DFT results

The (110) surface plane of chalcopyrite silver gallium sulfide (7.9 Å thin film) was studied in HSE06@PBE, where its ionization potential (IP) equals 6.75 eV.
A neutral S-site vacancy (V<sub>S</sub>) in rock salt barium sulfide (space group Fm-3m) (32-atom supercell, S-rich conditions) was studied in MACE-MPA-0 (machine-learned potential), where its energy of formation equals 4.18 eV.
A neutral Hf self-interstitial (Hf<sub>i</sub>) in t-hafnium oxide ((001)-oriented, in-plane biaxial strain of -3%, supercell size 24 atoms) was studied in LAK, where its theoretical widest gap in the density of states around E<sub>F</sub> equals 2.243 eV and its theoretical gap between the highest occupied and lowest unoccupied levels equals 1.145 eV. When undoped HfO2 (amorphous) is measured, the band gap is 5.7 eV (electron energy loss spectroscopy).
A substitutional N impurity at the O site (N<sub>O</sub>) (next to 1 La and 2 Y) in monoclinic lanthanum yttrium oxide (space group Cm) (11.1% N substitution) was studied in PBE, where its cell spin magnetic moment equals 1 μ_B and its maximum local spin moment equals 0.485 μ_B.
Mo3Al (space group Immm) was studied in SevenNet-l3i5 (machine-learned potential), where its lowest optical phonon frequency at Γ (imaginary shown as negative) equals 92.59 cm-1.
Within r2SCAN, a substitutional Sn impurity at the Ti site (Sn<sub>Ti</sub>) in orthorhombic titanium monoselenide (space group Pnma) (6.25% Sn substitution) is found to have a D(E) averaged from about 0.4 eV below to about 0.4 eV above E<sub>F</sub> of 0.560 states/eV per atom.
tetragonal ordered Hf<sub>0.25</sub>Zr<sub>0.5</sub>Ti<sub>0.25</sub>O<sub>2</sub> (space group I-4) was studied in PBE, where its unit cell dimension a equals 5.059 Å and its c equals 10.54 Å.
Within LDA, a substitutional Ta impurity at the vanadium site (Ta<sub>V</sub>) in cubic vanadium carbide (substitution level 1/16) is found to have a D(E) averaged from about 0.4 eV below to about 0.4 eV above E<sub>F</sub> of 0.552 states/eV per atom.
Within PBE, a substitutional Al impurity at the Si site (Al<sub>Si</sub>) (next to 3 Co, 1 Ni and 6 Si) in trigonal CoNi<sub>2</sub>Si<sub>6</sub> (space group P-3m1) (substitution level 1/24) (remark: doubtful: it includes the strain energy of another functional's geometry) is found to have a substitution energy of -0.31 eV.
Within GFN1-xTB (tight binding), a neutral Cu interstitial in SiGe (space group P3m1) (32-atom cell) (remark: doubtful) is found to have a theoretical gap between the highest occupied and lowest unoccupied levels of 0.000 eV.
The (110) surface plane of tetragonal silicon disulfide (13.3 Å thin film) was studied in LDA, where its specific surface energy equals 0.82 J m-2.
Within LDA, the (010) surface plane of orthorhombic W<sub>3</sub>Re (space group Immm) (6.6 Å thin film) is found to have a D(E) averaged from about 0.2 eV below to about 0.2 eV above E<sub>F</sub> of 0.813 states/eV per atom.
Within PBE+D3(BJ), a sheet of ZrSnS2Se2 (space group P2/m) (1 layer) is found to have a theoretical electronic band gap of 0.00 eV.
K substituting for Ba (site 1 of 2) in Ba3HfTi2O9 (space group Pmm2) (1 in 6) was studied in PBE (remark: doubtful), where its substitution energy equals 4.08 eV.
Within MACE-MPA-0 (machine-learned potential), trigonal Tl<sub>9</sub>SbAs<sub>2</sub>S<sub>9</sub> (space group P3m1) is found to have a formation energy of -0.33 eV/atom.
monoclinic ordered Mg<sub>0.5</sub>Zn<sub>0.5</sub>Cl<sub>2</sub> (space group C2/m) was studied in PBE+D3(BJ), where its theoretical minimum direct band gap equals 4.621 eV.
NiBi2 (space group C2/m) was studied in PBE (remark: without LO-TO splitting), where its ω<sub>max</sub>(Γ) equals 203 cm-1.
A 2D form of monoclinic PdTa<sub>2</sub>S<sub>2</sub>Se<sub>4</sub> (space group C2/m) (layer count 1) was studied in PBE+D3(BJ), where its cleavage energy E<sub>cl</sub> equals 0.52 J m-2.
Within HSE03, a (100)-oriented film of zirconia (≈9-Å-thick layer) is found to have a theoretical minimum direct band gap of 4.255 eV.
A 2D form of monoclinic Hf<sub>2</sub>SnS<sub>3</sub>Se<sub>3</sub> (space group Cm) (2-layer-thick film) was studied in PET-OMat-S+D3(BJ) (machine-learned potential), where its cleavage energy E<sub>cl</sub> equals 0.40 J m-2.
Within SCAN, the (10-10) surface plane of hexagonal silicon carbide (space group P6<sub>3</sub>/mmc) (12.4 Å thin film) is found to have a workfunction of 6.07 eV. In experiments on SiC (4H, P63mc), the work function is 4.5 eV.
A substitutional Cl impurity at the B site (Cl<sub>B</sub>) (site 1 of 2) in orthorhombic ordered Ta<sub>0.5</sub>Nb<sub>0.5</sub>B (space group Amm2) (25% Cl substitution) was studied in r2SCAN, where its D(E) averaged from about 0.4 eV below to about 0.4 eV above E<sub>F</sub> equals 0.386 states/eV per atom.
The (11-20) surface of wurtzite InN (space group P63mc) (5.4 Å film) was studied in PBE+D3(BJ), where its theoretical electronic band gap equals 0.37 eV. Experimentally, bulk InN (P63mc) has a band gap of 0.7 eV (photoluminescence).
Within r2SCAN, In2Ga3AlSb2As4 (space group Cm) is found to have a theoretical density of 5.247 g/cm^3, an average nearest-neighbor distance of 2.526 Å, a unit cell dimension a of 21.91 Å, a lattice constant b of 4.212 Å, a c of 6.919 Å and a lattice parameter β (conventional cell) of 90.10 deg.
Within PBEsol, a (001)-oriented film of TiCu<sub>2</sub> (~9 Å thick, indexed on the ordered crystal's axes) is found to have a D(E) averaged from about 0.2 eV below to about 0.2 eV above E<sub>F</sub> of 0.712 states/eV per atom.
A 2D form of 3R-molybdenum disulfide (layer count 1) was studied in LDA (remark: doubtful), where its harmonic mean of the directional hole effective masses equals 3.412 mₑ.
Within PBEsol, the (110) surface plane of tetragonal ordered In<sub>0.5</sub>Al<sub>0.5</sub>Sb (space group I-42d) (9.0 Å thin film) is found to have an electron affinity (EA) of 4.02 eV.
Within PET-OMAD-S (machine-learned potential), trigonal Ge<sub>3</sub>Si<sub>2</sub>C (space group P3m1) is found to have a formation energy of 0.32 eV/atom.
Within PBEsol, the (100) surface plane of orthorhombic NiCu<sub>2</sub> (space group Immm) (6.2 Å thin film) is found to have a specific surface energy of 2.21 J m-2.
A substitutional Hg impurity at the In site (Hg<sub>In</sub>) in indium antimonide-I (25% Hg substitution) was studied in PW91, where its theoretical gap between the highest occupied and lowest unoccupied levels equals 0.000 eV.
Within PBE, a (0001)-oriented film of lanthanum chloride (≈9 Å thick, Cl → Br substitution at the outermost Cl sites) is found to have an ionization potential (IP) of 6.82 eV.
Within TPSS, the (100) surface of LaLuO3 (space group P21/m) (11.9 Å film) is found to have an electron affinity (EA) of 1.73 eV.